| crystal | space group | system | theory | remark | result | experiment |
|---|---|---|---|---|---|---|
| cubic Ag3KSe4Sn | P-43m, #215 | - | DFT-PBEsol | - | electron band mass 0.20 m_e | - |
| monoclinic AgAl4Co4Ru | P2/m, #10 | - | DFT-r2SCAN | - | net magnetic moment μ 0.72 μB per atom | - |
| trigonal O6PbRaSe | P312, #149 | - | DFT-PBEsol | - | elastic constant C33 102.0 GPa; elastic constant C44 31.44 GPa; ν_H 0.329; longitudinal acoustic velocity (polycrystalline average) 4.295 km s⁻¹; aggregate shear-wave velocity V_S 2.168 km s⁻¹; Debye temperature from elastic wave velocities 286.6 K | - |
| TaTiMo2 | C2/m | - | DFT-r2SCAN | - | average volume per atom 16.3 Å³ per atom | - |
| orthorhombic ordered Cs0.5Rb0.5AuO2 | Amm2, #38 | at 3 GPa | optPBE-vdW | doubtful: it relaxed to a cell whose proportions differ from the given one's by over 8%; without LO-TO splitting | highest optical phonon frequency at Γ 582 cm⁻¹ | - |
| tetragonal SnTi2 | I4/mmm, #139 | - | PET-OMAD-S (machine-learned potential) | - | lowest Γ-point phonon frequency excluding acoustic modes (imaginary reported as negative) 186.8 cm⁻¹ | - |
| monoclinic GeNa2S3SeZn | Cm, #8 | - | DFT-r2SCAN | doubtful | hole conductivity effective mass (directional harmonic mean) 1.044 m_e | - |
| Hf3S2Se2Te2 | P3m1 | -0.75% biaxial strain in the (0001) plane | HSE06+D3(BJ) | - | electronic density of states near the Fermi level (within about 0.2 eV) 0.144 states/eV per atom; strain energy 1.160 meV per atom; mean biaxial stress (tension positive) -1.009 GPa | - |
| orthorhombic Cu2PtTi | Cmmm, #65 | - | optB86b-vdW | - | electronic density of states near the Fermi level (within about 0.2 eV) 0.594 states/eV per atom; average electron speed at the Fermi level 3.670 10⁵ m/s | - |
| LaGa6Si | P4/mmm | - | DFT-HSE06 | - | formation energy from the elements -0.27 eV per atom | - |
| monoclinic AuCu2PdPt | Cm, #8 | - | LDA (VWN) | - | electronic density of states near the Fermi level (within about 0.4 eV) 0.597 states/eV per atom | - |
| tetragonal BaO4W | I41/amd, #141 | - | DFT-PBEsol | without LO-TO splitting | highest optical phonon frequency at Γ 941 cm⁻¹ | BaO4W (scheelite, I41/a): highest zone-centre phonon 926 cm⁻¹ (single crystal, 300 K, Raman scattering) |